{"compound": "PtNi", "space_group": "#166", "method": "MS2", "net spin moment [μ_B/atom]": 0.58, "observed": "Ni0.5Pt0.5 (alloy, Fm-3m): saturation moment per atom = 0.22 μB (average moment per atom)"}
{"compound": "PtSe", "space_group": "#166", "method": "rVV10", "density of states within about 0.2 eV of the Fermi energy [states/eV per atom]": 0.582, "average vF [10⁵ m/s]": 6.103, "Voigt–Reuss–Hill shear modulus [GPa]": 25.82, "Young's modulus (Voigt–Reuss–Hill average) [GPa]": 68.60, "elastic constant C11 [GPa]": 133.6, "elastic constant C12 [GPa]": 66.64}
{"compound": "Zr3CuP", "space_group": "Cmcm", "method": "HSE06 hybrid DFT", "enthalpy of formation [eV per atom]": -0.68}
{"compound": "β-quartz SiO2", "system": "-0.8% uniaxial strain along [0001]", "method": "non-SCC DFTB (tight binding)", "E_strain [meV atom⁻¹]": 0.249, "applied uniaxial stress (σ > 0 for tension) [GPa]": -0.760}
{"compound": "OsCl4", "space_group": "#65", "method": "PET-OMat-S+D3(BJ) (machine-learned potential)", "volume [Å³ per atom]": 23.4}
{"compound": "Ta5C3As2", "space_group": "#166", "method": "WC", "theoretical energy gap [eV]": 0.00}
{"compound": "NaCuSe", "space_group": "#67", "method": "TM", "volume [Å³ per atom]": 23.5, "observed": "NaCuSe (P4/nmm): volume = 19.11 Å³/atom (diffraction)"}
{"compound": "Fe4As3PSe4", "space_group": "#2", "system": "P-1 order with 50% unlike pairs", "method": "DFT (PBEsol)", "me* [mₑ]": 2.68}